{"compound": "ordered InAs0.2Sb0.8(010)", "space_group": "Cm", "system": "6.8 Å slab", "method": "HISS+SOC", "calculated smallest valence-to-conduction band gap at the same k-point [eV]": 1.170}
{"compound": "SnPb4Se2Te3", "space_group": "I4mm", "method": "HSE", "calculated smallest valence-to-conduction band gap at the same k-point [eV]": 0.483}
{"compound": "Sr4HgPb2", "space_group": "R-3m", "method": "HSE12", "calculated smallest valence-to-conduction band gap at the same k-point [eV]": 0.595}
{"compound": "Hg3Zn2Te5", "space_group": "Imm2", "system": "(100) surface, 8.9 Å film", "method": "r²SCAN", "calculated smallest valence-to-conduction band gap at the same k-point [eV]": 1.289}
{"compound": "Mg2GeO4 (magnesium orthogermanate)", "space_group": "Pbam", "system": "(010) slab, 9.0 Å slab", "method": "HSE", "calculated smallest valence-to-conduction band gap at the same k-point [eV]": 5.070, "lab value": "Mg2GeO4 (spinel, Fd-3m): optical gap = 5.1 eV (film, spectroscopic ellipsometry)"}
{"compound": "YSeO3F", "space_group": "P21/m", "system": "(010) surface, 3.5 Å film", "method": "rev-vdW-DF2", "calculated smallest valence-to-conduction band gap at the same k-point [eV]": 4.097}
{"compound": "Sc2STe2", "space_group": "Cm", "system": "2D sheet, number of layers: 1", "method": "r2SCAN+D3(BJ)", "calculated smallest valence-to-conduction band gap at the same k-point [eV]": 0.366}
{"compound": "TlHClBr", "space_group": "Cm", "method": "GGA-PBEsol", "calculated smallest valence-to-conduction band gap at the same k-point [eV]": 3.861}
{"compound": "CdCu2SiS4(100)", "space_group": "I-42m", "system": "13.5 Å slab", "method": "HISS", "calculated smallest valence-to-conduction band gap at the same k-point [eV]": 2.499, "lab value": "bulk CdCu2SiS4 (orthorhombic, Pmn21): band gap = 2.45 eV"}
{"compound": "ordered GaP0.6As0.4(100)", "space_group": "Imm2", "system": "3.9 Å slab", "method": "HISS", "calculated smallest valence-to-conduction band gap at the same k-point [eV]": 2.711, "lab value": "GaP0.6As0.4 (alloy, F-43m): smallest direct gap = 2.16 eV (polycrystal, 1e+17 carriers per cm³, 300 K, electroreflectance)"}
{"compound": "SnI2O6F2", "space_group": "P21", "method": "rVV10", "calculated smallest valence-to-conduction band gap at the same k-point [eV]": 3.098, "lab value": "band gap = 4.08 eV"}
{"compound": "YHOS", "space_group": "P21/m", "method": "GGA-PBEsol", "calculated smallest valence-to-conduction band gap at the same k-point [eV]": 2.950}
{"compound": "LaSF (lanthanum fluorosulfide)", "space_group": "P-6m2", "method": "HSE12s", "calculated smallest valence-to-conduction band gap at the same k-point [eV]": 2.580, "lab value": "LaSF (P4/nmm): band gap = 2.71 eV (powder, diffuse reflectance)"}
{"compound": "BaIn2Te4", "space_group": "I422", "system": "(100) surface, 4.2 Å film", "method": "HSE", "calculated smallest valence-to-conduction band gap at the same k-point [eV]": 2.489}
{"compound": "Sr2PtH6", "space_group": "Cmce", "system": "(110) surface, 10.3 Å film", "method": "HSE", "calculated smallest valence-to-conduction band gap at the same k-point [eV]": 2.869}
{"compound": "ZnCd2SeTe2(100)", "space_group": "I-4m2", "system": "4.4 Å slab", "method": "HSE", "calculated smallest valence-to-conduction band gap at the same k-point [eV]": 2.614}